* VSe2, bromine-on-selenium substitution in a sheet, 4.17% Br-doped: WC (remark: doubtful) maximum local spin moment 0.677 μB
* LiNbO3-type InFeO3 (R3c): HSEsol (remark: not the ground state) maximum local spin moment 4.229 μB
* CdSnO3 (No. 12), nitrogen-on-oxygen substitution (next to 3 Cd and 1 Sn), 16.7% N-doped: DFT (PBEsol) (remark: doubtful) maximum local spin moment 0.550 μB
* ZrMo2O8, niobium-on-molybdenum substitution in a sheet, 16.7% Nb-doped: DFT (PBE) (remark: doubtful: the cells may differ in a second way, such as a distortion that only some of them made, so their differences needn't come from the stated change) maximum local spin moment 0.470 μB
* monoclinic CrCl3, atomically thin sheet, layer count 2: HSE03 maximum local spin moment 3.004 μB
* CrSiS3, sheet: DFT-LDA (remark: not the ground state) maximum local spin moment 3.257 μB
* Ba4AlFeNb2O12 (Amm2): RPBE maximum local spin moment 3.927 μB
* CdCl2-type CoCl2, atomically thin sheet, layer count 2: DFT-LDA maximum local spin moment 2.418 μB
* Hf2ZrMoO8 (No. 38): DFT (PBE) maximum local spin moment 1.698 μB
* ZnNi3O4 (No. 166): WC maximum local spin moment 1.331 μB
* Mn5O8 (No. 12): PBE+U maximum local spin moment 4.520 μB [measured: ordered moment = 2.4 μB (for Mn, 9 K, neutron powder diffraction)]
* cubic V4GaS8, (001) facet, t_film = 4.9 Å: DFT (PBE) maximum local spin moment 0.699 μB
* CrNbO4 (No. 119), (100) facet, t_film = 7.7 Å: DFT-LDA maximum local spin moment 2.737 μB
* MnC2O6 (No. 14), atomically thin sheet, 1 monolayer: PBE+D3(BJ) maximum local spin moment 2.892 μB
* NiBrI (No. 160): vdW-DF maximum local spin moment 1.304 μB
* B2 MnPd (Pm-3m), (110) surface, 13.0 Å film: DFT (PBEsol) (remark: not the ground state; doubtful: differences from other cells or methods may come from unequal k-meshes, smearings or other settings) maximum local spin moment 3.991 μB